{"formula": "ScBiS3", "sg": "R3c", "case": "uniaxially strained by +1.6% along [1-100]", "xc": "GGA-PBEsol", "lowest optical phonon at the zone centre (negative if imaginary) [cm⁻¹]": 54.88}
{"formula": "Ti3GaB", "sg": "Pm-3m", "xc": "GGA-PBEsol", "highest zone-centre vibration of the computed cell [cm⁻¹]": 734.1}
{"formula": "CaMg5As4", "sg": "P-3m1", "case": "biaxially strained by -4.5% in the (10-10) plane, cell otherwise fixed", "xc": "HSE06", "computed band gap [eV]": 1.39}
{"formula": "ordered NaBeSb0.5As0.5", "sg": "P-3m1", "case": "SL with (m, n) = (2, 2)", "xc": "GGA-PBEsol", "volume [Å³/atom]": 20.6}
{"formula": "SrThF6", "sg": "Fm-3m", "xc": "HSE06", "computed band gap [eV]": 8.71}
{"formula": "Mg2BrI3", "sg": "Pm", "case": "-3% uniaxial strain along [010]", "xc": "rVV10", "remark": "without LO-TO splitting", "highest zone-center phonon [cm-1]": 265}
{"formula": "ZrMoSe3Te", "sg": "P3m1", "case": "+1% (0001) biaxial strain", "xc": "HSE06", "density of states within about 0.2 eV of the Fermi level [states/eV per atom]": 0.179}
{"formula": "Cs2Na3LiAs2", "sg": "Pm", "xc": "WC", "formation energy [eV/atom]": -0.49}
{"formula": "zinc-blende beryllium selenide", "sg": "F-43m", "case": "-1.2% (111) biaxial strain", "xc": "GW (G0W0@HSE06)", "computed band gap [eV]": 4.05, "expt.": "unstrained BeSe (F-43m): band gap = 4.2 eV"}
{"formula": "Bi2ScAlO6", "sg": "R3", "case": "-0.75% (0001) biaxial strain", "xc": "HSE06", "computed band gap [eV]": 4.13}
{"formula": "AlAsS4", "sg": "I-4", "xc": "r²SCAN", "lattice constant a [Å]": 5.694, "lattice constant c [Å]": 8.936, "density [g/cm³]": 2.639, "mean distance to the nearest neighbour [Å]": 2.195}
{"formula": "Cs2TeBr4I2", "sg": "I4/mmm", "xc": "GGA-PBEsol", "mean electronic relative permittivity": 4.801, "long-wavelength refractive index (mean over directions)": 2.191}
{"formula": "Zr2TiSe4S2", "sg": "C2/m", "xc": "r2SCAN+D3(BJ)", "lowest optical phonon at the zone centre (negative if imaginary) [cm⁻¹]": 33.91}
{"formula": "monoclinic wolframite-type copper(II) tungstate", "case": "+3% (010) biaxial strain", "xc": "vdW-DF-cx", "remark": "not the ground state; doubtful: the run may have ended in a false, metastable or unconverged electronic or spin state", "density of states within about 0.4 eV of the Fermi level [states/eV per atom]": 0.406, "largest spin moment on one atom [μB]": 0.000, "expt.": "unstrained CuWO4 (P-1): ordered moment = 0.67 μB (for Cu)"}
{"formula": "Ti4AlSiC2", "sg": "P-6m2", "xc": "GGA-PBEsol", "bulk modulus [GPa]": 159}
{"formula": "copper metasilicate (CuSiO3)", "sg": "Pmma", "xc": "r2SCAN+rVV10", "remark": "not the ground state", "volume [Å³/atom]": 11.2, "expt.": "CuSiO3 (R-3): volume = 15.50 Å³/atom (diffraction)"}
{"formula": "Na2TlPS4", "sg": "I-42m", "xc": "PET-OMat-S (machine-learned potential)", "shear modulus (Hill average) [GPa]": 5.78, "Young's modulus (Hill average) [GPa]": 16.08, "elastic constant C11 [GPa]": 46.18, "elastic constant C12 [GPa]": 16.93, "elastic constant C13 [GPa]": 17.56, "elastic constant C33 [GPa]": 28.59}
{"formula": "YLuO3", "sg": "Pnma", "case": "+4.5% biaxial strain in the (001) plane", "xc": "HSE06+BSE", "refractive index at 589 nm with excitons": 2.090}
{"formula": "MgHg6Te7", "sg": "R3m", "case": "uniaxially strained by -0.8% along [0001]", "xc": "HSE06", "computed smallest direct gap [eV]": 0.164}
{"formula": "CaCo2O6", "sg": "P-31m", "case": "uniaxially strained by +2.25% along [11-20]", "xc": "r2SCAN+rVV10", "spin polarisation near the Fermi level [%]": -100, "largest spin moment on one atom [μB]": 1.099}
{"formula": "SrAu2P", "sg": "I-4m2", "xc": "SCAN+rVV10", "density of states within about 0.2 eV of the Fermi level [states/eV per atom]": 0.450, "mean Fermi velocity [10⁵ m/s]": 4.165}
{"formula": "Sn3Pb", "sg": "Pm-3m", "xc": "LDA", "highest zone-centre vibration of the computed cell [cm⁻¹]": 87.13, "energy of mixing from Pb and Sn in the Fm-3m structure [meV/atom]": 9.844}
{"formula": "Hf4ZnGaC2", "sg": "P-6m2", "xc": "HSE06", "formation energy [eV/atom]": -0.74}
{"formula": "Ta3Cd", "sg": "Cmmm", "xc": "GGA-PBEsol", "transverse speed of sound in a polycrystal [km/s]": 1.899, "elastic Debye temperature [K]": 242.2}
{"formula": "Sr6Pb2SO", "sg": "Fm-3m", "xc": "GGA-PBEsol", "elastic Debye temperature [K]": 240.0}
{"formula": "Mg5HgO6", "sg": "Amm2", "xc": "BLYP+D3(BJ)", "electron effective mass [m_e]": 0.33}
{"formula": "PdSb2", "sg": "Pnnm", "case": "-1.2% uniaxial strain along [010]", "xc": "r²SCAN", "remark": "without LO-TO splitting", "highest zone-center phonon [cm-1]": 206}
{"formula": "α-PbO2-type germania", "xc": "GGA-PBEsol", "lowest optical phonon at the zone centre (negative if imaginary) [cm⁻¹]": 189.1, "mean lattice thermal conductivity at 300 K [W/(m K)]": 25.96, "mean lattice thermal conductivity at 300 K with a single isotope of each element [W/(m K)]": 26.85, "expt.": "GeO2 (P42/mnm): thermal conductivity = 52.9 W/(m K) (film, 1100 nm, along c, 300 K, time-domain thermoreflectance)"}
{"formula": "Cs4Br2IClF4", "sg": "Amm2", "xc": "LDA", "remark": "doubtful", "hole mass (harmonic mean over directions) [m_e]": 2.199}
{"formula": "Na2LaBiSe4", "sg": "P2/m", "xc": "LDA (VWN)", "computed band gap [eV]": 1.44}
{"formula": "IrCuSn4", "sg": "P4/mmm", "xc": "HSE06", "remark": "doubtful: it includes the strain energy of another functional's geometry", "formation energy [eV/atom]": -0.15}
{"formula": "Rb2SCl6", "sg": "Fm-3m", "xc": "GGA-PBEsol", "static dielectric constant": 8.4}